DFT results

Q: What does rev-vdW-DF2 give for SiH in P-3m1 (-3% equibiaxial strain in (0001))?
A: The E(ε) − E(0) is 13.48 meV per atom and the mean biaxial stress (tension positive) is -4.493 GPa.

Task: estimate the PBEsol result for hexagonal WO3 in P6/mmm (-2% biaxial strain in the (10-10) plane).
Answer: volume per atom 14.6 Å3/atom
In experiments on unstrained WO3 (P6/mmm), the volume is 14.99 Å³/atom (diffraction).

Q: What does LDA (VWN) give for MgBeZn<sub>2</sub>S<sub>4</sub> in R3m (+2.4% uniaxial deformation along [1-100])?
A: The computed energy band gap is 2.45 eV.

Task: estimate the revPBE result for ZnCu2 in I4/mmm (+2% biaxial strain in the (001) plane) (remark: doubtful).
Answer: E(ε) − E(0) 0.740 meV per atom

Q: What does SevenNet-l3i5 (machine-learned potential) give for PbAl<sub>2</sub>ZrO<sub>6</sub> in Imm2 (-4.5% equibiaxial strain in (010))?
A: The volume per atom is 10.5 Å3/atom.

Q: What does PBE give for L12 La<sub>3</sub>In (-2% equibiaxial strain in (110))?
A: The density ρ is 6.907 g/cm^3, the mean NN distance is 3.518 angstrom, the minimum first-shell coordination distance d<sub>min</sub> of La is 3.518 angstrom, the longest La–neighbour distance in the first coordination sphere is 3.650 angstrom and the lattice strain Δd/d<sub>0</sub> of the (110) planes is 1.655 %.

Q: What does PBEsol give for In<sub>3</sub>BN<sub>4</sub> in Pm?
A: The volume per atom is 12.7 Å3/atom.

Task: estimate the MACE-MPA-0 (machine-learned potential) result for Ta2Nb3P5 in Immm (remark: without LO-TO splitting).
Answer: top zone-centre optical mode 406 cm^-1

Task: estimate the PBEsol result for NbVC in P4/nmm.
Answer: volume per atom 11.9 Å3/atom

Task: estimate the PBEsol result for a sheet of Ti2Cl3Br3 (+2% biaxial strain in its plane) (remark: doubtful).
Answer: ionization potential (IP) 5.08 eV

Task: estimate the PET-OMat-S (machine-learned potential) result for Sn<sub>3</sub>GeTe<sub>4</sub> in R3m (-1.2% equibiaxial strain in (10-10)).
Answer: E(ε) − E(0) 1.238 meV per atom and mean biaxial stress (tension positive) -0.540 GPa

Q: What does PET-OMAD-S (machine-learned potential) give for WMo<sub>2</sub>N<sub>3</sub> in Cmc2<sub>1</sub> (+1.5% equibiaxial strain in (001))?
A: The E(ε) − E(0) is 7.960 meV per atom and the mean biaxial stress (tension positive) is 8.511 GPa.